Al2PN in P-4m2 was studied in PBEsol, where its elastic constant C44 equals 80.38 GPa. Within PW91, Fe6CoPt in P4/mmm is found to have a computed band gap of 0.00 eV. Within PET-OMAD-S (machine-learned potential), Mg2Cd2ZnHgTe6 in P1 is found to have a shear modulus (Hill average) of 13.11 GPa, a Young's modulus (Hill average) of 35.38 GPa, a highest zone-centre vibration of the computed cell of 261.4 cm⁻¹, an energy relative to the C2 order with 50% unlike pairs of 0.177 meV/atom, a Poisson's ratio (Hill average) of 0.350 and a longitudinal speed of sound in a polycrystal of 3.214 km/s. hexagonal-diamond Ge in P63/mmc was studied in r2SCAN (remark: doubtful: the gap is so narrow that the bands may be crossed or inverted), where its computed smallest direct gap equals 0.066 eV. Within PET-OMat-S (machine-learned potential), Mo4GaSe8 in F-43m (+1% biaxial strain in the (111) plane, other dimensions held) is found to have an energy relative to the unstrained cell of 2.235 meV/atom and a mean in-plane stress, positive in tension of 1.645 GPa. IrMoO5 in Amm2 was studied in MACE-MPA-0 (machine-learned potential), where its bulk modulus equals 151 GPa. NaSb in P2_1/c (-1.5% uniaxial strain along [100]) was studied in PBE, where its lattice constant a equals 6.695 Å, its lattice constant b equals 6.432 Å, its lattice constant c equals 12.52 Å, its density equals 3.974 g/cm³, its mean distance to the nearest neighbour equals 3.071 Å and its shortest distance from Sb to its first shell of neighbours equals 2.894 Å. Experiment gives NaSb (P21/c) a = 6.8, b = 6.34, c = 12.48 Å (experimental cell quoted from Crystal Structures 1, on the paper's own axes). Experiment gives unstrained NaSb (monoclinic, P21/c) a density of 4.03 g/cm³ (calculated from crystal structure). Within r2SCAN+D3(BJ), a sheet of Sb2Te3 (+1.5% biaxial strain in its plane) is found to have an ionization potential of 5.12 eV.